Simulation summary

At the PBEsol level, a neutral Zn antisite on the Mg site in magnesium zinc oxide MgZn$_{2}$O$_{3}$ [No. 31] (48-atom cell) shows a calculated widest gap near the Fermi level of 1.118 eV and a calculated gap between filled and empty levels of 1.118 eV. Measurements on MgZn2O3 (alloy, P63mc) find a band gap of 3.99 eV (film, optical transmission). According to rMS-RPBEl, C substituting for N (site 2 of 3) in Ti8N4O [P-4m2] (1 in 8) has a density of states within about 0.4 eV of the Fermi level of 0.571 states/eV per atom. At the PET-MAD-S 1.6+D3(BJ) (machine-learned potential) level, Te$_{4}$Bi$_{3}$AsCl$_{4}$ [No. 8] shows a bulk modulus of 21 GPa. At the r2SCAN level, N-site O (next to 2 Ga and 2 In) in indium gallium nitride InGa$_{4}$N$_{5}$ [No. 44] (1 in 15) shows a lattice constant a of 3.235 Å, a lattice constant b of 16.37 Å, a lattice constant c of 4.618 Å, a mean distance from the doped site to its 4 nearest neighbours of 2.096 Å and a change in volume per atom of 0.814 %.